Calculated properties

Crystal	Symmetry	System	Method	Remark	Result	observed
Ti5C2N3	I4/mmm	-0.5% biaxial strain in the (110) plane	DFT-PBEsol	-	average DOS within approximately ±0.2 eV of the Fermi level 0.329 states/eV per atom; strain-induced change in total energy 1.086 meV atom⁻¹; average in-plane normal stress (+ tensile, − compressive) -3.539 GPa	-
demicheleite-(Cl) (BiSCl)	-	-	PBE+D3(BJ)	-	atomic volume 25.2 Å^3/atom	volume 25.33 Å³/atom (diffraction)
Ba2SnTiO6	Fm-3m	uniaxial [001] strain of +2%	DFT-PBEsol	-	density 6.607 g/cm3; avg. NN distance rNN 2.165 Å; smallest first-neighbour distance of tin 2.073 Å; distance from Sn to its farthest first-shell neighbor 2.120 Å; mean ε_trans -0.487 %	-
Al2PAs	P-4m2	[100], [001] shear strain component = +3%	WC	-	strain-induced change in total energy 3.346 meV atom⁻¹; stress in shear 1.652 GPa	-
HfTi4C2N3	R3m	-	DFT-PBEsol	-	E_form -1.54 eV per atom	-
ZrGeO4	P4/nbm	-	DFT-PBEsol	-	average electron effective mass 1.03 mₑ	-
corundum-type In2O3	-	-	DFT-PBE	-	E_form -1.49 eV per atom	formation enthalpy -925.92 kJ/mol (α, 298 K)
zinc-blende CdTe	F-43m	-	DFT-PBEsol	-	orientationally averaged effective hole mass (harmonic average) 0.137 mₑ	hole mass 0.66 m_e (zincblende, 77 K)
alpha-Sn	-	at a pressure of 2 GPa	DFT (LDA)	-	calculated energy band gap 0.00 eV	Sn (Fd-3m) at ambient pressure: band gap 0 eV (at an unstated temperature)
rhombohedral BaTiO3	R3m	+1.6% biaxial strain in the (10-10) plane	RPBE	doubtful	orientationally averaged effective hole mass (harmonic average) 1.611 mₑ	-
InAlO3	R32	-	SCAN	-	calculated lowest direct band-gap energy E_dir 3.160 eV	-
Mg2SbI	R3m	-	vdW-DF2	-	second-order elastic constant C11 37.30 GPa; second-order elastic constant C12 21.34 GPa; second-order elastic constant C13 7.99 GPa; second-order elastic constant C33 24.21 GPa; second-order elastic constant C44 -1.43 GPa	-
rock-salt ScS	Fm-3m	-1% biaxial strain in the (001) plane	DFT-PBEsol	-	lowest q = 0 optical phonon frequency ν_opt (minus sign if imaginary) 317.2 cm⁻¹	-
RuNiAl2	P4/mmm	uniaxial [001] strain of +2.4%	LAK	doubtful: it includes the strain energy of another functional's geometry	strain-induced change in total energy -1.086 meV atom⁻¹	-
In2GaAlN4	Pm	-	DFT-PBE	-	lattice parameter a 5.529 Å; unit cell dimension b 3.367 Å; c 5.833 Å; density 5.847 g/cm3; avg. NN distance rNN 1.982 Å; lattice parameter β (conventional cell) 90.04 °	-
BaCaTi2O6	R3m	-	optB86b-vdW	-	calculated lowest direct band-gap energy E_dir 2.300 eV	-
NaFeSn2O6	C2/c	biaxial ε∥ = -0.8%, (001) plane	LAK	not the ground state	largest atomic spin magnetic moment 4.158 Bohr magnetons	-
PbTiO3	R3m	-	DFT (LDA)	-	lowest q = 0 optical phonon frequency ν_opt (minus sign if imaginary) 51.86 cm⁻¹	-
Ni2AuAg	P2/m	-	revPBE	-	total magnetic moment per atom 0.24 μ_B/atom	-
TaWS4	-	sheet	DFT-PBE	-	average DOS within approximately ±0.2 eV of the Fermi level 0.408 states/eV per atom	-
NiCuAl2	P4/mmm	biaxial ε∥ = +0.5%, (100) plane	MACE-MPA-0 (machine-learned potential)	-	strain-induced change in total energy 0.229 meV atom⁻¹; average in-plane normal stress (+ tensile, − compressive) 0.595 GPa	-
TaPt2Si3	Pmc2_1	-	PET-OMat-S (machine-learned potential)	-	bulk modulus B0 171 GPa	-
SnO	Fm-3m	-	PET-OMat-S (machine-learned potential)	-	polycrystalline shear modulus in the Voigt-Reuss-Hill approximation 32.71 GPa; Young's modulus E in the Hill approximation 88.42 GPa; second-order elastic constant C11 141.8 GPa; second-order elastic constant C12 76.50 GPa; second-order elastic constant C13 80.70 GPa; second-order elastic constant C33 135.6 GPa	-
TaNbRu2Co2	Imm2	uniaxial [010] strain of -1.5%	MACE-MPA-0 (machine-learned potential)	-	strain-induced change in total energy 2.339 meV atom⁻¹; uniaxial stress (tension positive) -3.496 GPa	-
Hg2SSe	P6_3mc	-	B3LYP	-	calculated energy band gap 0.00 eV	-
CoAl	R-3m	+1% biaxial strain in the (0001) plane	DFT-PBEsol	-	calculated energy band gap 0.00 eV	unstrained CoAl (Pm-3m): band gap 0 eV (metallic, no gap)
B2PSb	R3m	-	PET-MAD-S 1.6 (machine-learned potential)	-	atomic volume 14.7 Å^3/atom	-
Ti2SiGe	Pmmm	under uniaxial strain of +1.6% in the [100] direction, other dimensions fixed	DFT-PBEsol	-	average DOS within approximately ±0.2 eV of the Fermi level 0.591 states/eV per atom; strain-induced change in total energy 2.391 meV atom⁻¹; uniaxial stress (tension positive) 3.251 GPa	-
YAlO3	R-3c	uniaxial [0001] strain of -2.4%	DFT-PBEsol	-	lattice parameter a 5.280 Å; c 12.29 Å; density 5.501 g/cm3; avg. NN distance rNN 1.951 Å; smallest first-neighbour distance of aluminum 1.881 Å; distance from Al to its farthest first-shell neighbor 1.881 Å	unstrained YAlO3 (Pnma): density 5.37 g/cm³ (298 K, Ce-activated)
diamond-cubic Ge	Fd-3m	-	GFN1-xTB (tight binding)	without LO-TO splitting	ω_max(Γ) 228 cm⁻¹	highest zone-centre phonon 300.5 cm⁻¹ (diamond cubic, 300 K, micro-Raman spectroscopy)
Cd2ZnSeTe2	P3m1	-	DFT-PBE	doubtful: it includes the strain energy of another functional's geometry	E_form -0.48 eV per atom	-
Ti2Pt2SiGe	P-4m2	biaxial ε∥ = +1.6%, (001) plane	DFT-PBE	doubtful	average electron effective mass 0.53 mₑ	-